First-principles data

Q: What does PBE give for face-centered cubic Rh?
A: The elastic constant C44 is 185.5 GPa, the Poisson's ratio (Hill average) is 0.252, the longitudinal speed of sound in a polycrystal is 6.165 km/s, the transverse speed of sound in a polycrystal is 3.551 km/s and the elastic Debye temperature is 486.5 K.
In the lab, it shows a C44 of 184 GPa (single crystal), a Poisson's ratio of 0.26 (fcc), a longitudinal speed of sound of 6190 m/s (fcc, 293 K), a transverse speed of sound of 3470 m/s and a Debye temperature of 480 K (0 K).

Task: estimate the PBEsol result for ordered Cd0.5Hg0.5S in R3m (remark: without LO-TO splitting).
Answer: highest zone-center phonon frequency 290 cm⁻¹

Task: estimate the HSE06@PBE result for cubic Li3Bi in Fm-3m.
Answer: calculated band gap 0.8 eV
Experimentally, it has a band gap of 0.7 eV (thermal gap).

Q: What does PET-OMat-S (machine-learned potential) give for NbSiC2 in P6_3mc?
A: The bulk modulus is 184 GPa.

Q: What does PET-OMat-S (machine-learned potential) give for Zn2HgSSe2 in I-4m2 (remark: without LO-TO splitting)?
A: The highest zone-center phonon frequency is 264 cm⁻¹.

Task: estimate the PET-OMAD-S (machine-learned potential) result for LuPd2Sn in Fm-3m.
Answer: formation energy -0.9 eV per atom

Task: estimate the PBEsol result for CaB6 in Pm-3m.
Answer: bulk modulus 153 GPa
In experiments on it, the bulk modulus is 170 GPa (powder, synchrotron XRD in a diamond anvil cell at room temperature).

Task: estimate the PBEsol result for Sr2AsBr in R-3m (remark: doubtful).
Answer: mean electron effective mass 0.41 electron masses